We ran PBE+D3 on InGaMgO4(11-20) (R3m, #160) (film 5.0 angstroms in thickness) and found that its IP is 5.7 eV.
We ran LAK on a 2D form of ScSbSeTe2 (R3m, #160) (layer number N = 1) (remark: doubtful) and found that its IP is 5.2 eV.
We ran r²SCAN+D4 on the (110) facet of Li2SiO3 (lithium metasilicate) (Cmc21, #36) (film 4.6 angstroms in thickness) and found that its IP is 6.8 eV.
We ran PW91 on Si3GeSn2(100) (I-4m2, #119) (slab thickness 6.2 Å, H-passivated) and found that its IP is 4.6 eV.
We ran HSE06@PBE on a 2D form of W3S3TeSe2 (Cm, #8) (layer number N = 1) (remark: doubtful) and found that its IP is 6.0 eV.
We ran GGA-PBE on neutral Se(Ge) (next to 2 S and 1 Se) in a sheet of ordered GeS0.5Se0.5 (32-atom supercell) (remark: doubtful) and found that its IP is 4.2 eV.
When MgCd2O3(11-20) (P3m1, #156) (film 6.9 angstroms in thickness) is calculated with GGA-PBE, the IP is 5.6 eV.
We ran TPSS on a sheet of Pt2SSe3 (remark: doubtful) and found that its IP is 6.0 eV.
We ran LDA on the (11-20) facet of YAlO3 (yttrium orthoaluminate) (R-3c, #167) (film 5.3 angstroms in thickness) and found that its IP is 6.6 eV.
When the (11-20) surface of In2AlP2As (P3m1) (4.2 Å film) is calculated with GGA-PBE, the IP is 5.5 eV.
When the (10-10) facet of ZnO (zinc(II) oxide) (film 11.2 angstroms in thickness) is calculated with GGA-PBEsol, the IP is 5.9 eV. Experimentally, it has an ionisation energy of 7.82 eV ((10-10) face).
When a (110)-oriented slab of CdS (cadmium sulphide) (thickness of about 10 Å, with substitution of the outermost S by Te) is calculated with HSE06@PBE, the IP is 5.4 eV.
When ordered Ba0.5Sr0.5O(110) (P4/mmm, #123) (film 13.6 angstroms in thickness) is calculated with GGA-PBE, the IP is 3.1 eV.
We ran r²SCAN on layered hexagonal aluminum nitride(10-10) (film 14.3 angstroms in thickness) and found that its IP is 4.7 eV. Experiment gives AlN (P63mc) an ionisation energy of 9.5 eV (air-exposed epitaxial film, unchanged after sputter and anneal, synchrotron ARUPS).
We ran RPBE+D3(BJ) on a sheet of Ga2SeS (R3m) (3 layers) (remark: doubtful) and found that its IP is 5.7 eV.
We ran HSE03 on a 2D form of CdI2-type tin(IV) selenide (4-layer) and found that its IP is 6.3 eV.